Compound	Space group	Theory	Volume per atom [Å³/atom]	measured
silver mercury gallium sulfide (AgHg2GaS4)	I-42m, no. 121	r2SCAN meta-GGA	23.7	-
ZrSb12O20	I23	r2SCAN meta-GGA	15.3	-
O1 Sb2 Se2	C2/m, no. 12	vdW-DF3-opt2	23.8	-
bismuth indium telluride (BiInTe2)	R-3m, no. 166	HSEsol	32.3	-
half-Heusler LiCdP	-	r2SCAN meta-GGA	18.8	-
tellurium	I422, no. 97	r2SCAN+rVV10	51.5	Te (P3221): volume = 33.77 Å³/atom (diffraction)
Cu2 Mg1 S4 Si1	Pmn2_1, no. 31	r2SCAN+rVV10	18.4	volume = 18.83 Å³/atom (293 K, diffraction)
intermetallic TaNi	R-3m, no. 166	r2SCAN meta-GGA	13.9	-
scandium iron germanide (Sc3FeGe3)	C2/m, no. 12	r2SCAN meta-GGA	17.9	-
HfZrC	Imma	DFT (PBEsol)	16.5	-
6H-BaTcO3	P63/mmc	r2SCAN meta-GGA	13.6	-
potassium indium selenide (KInSe2)	I-42d, no. 122	HSE06 hybrid DFT	33.5	KInSe2 (C2/c): volume = 31.17 Å³/atom (diffraction)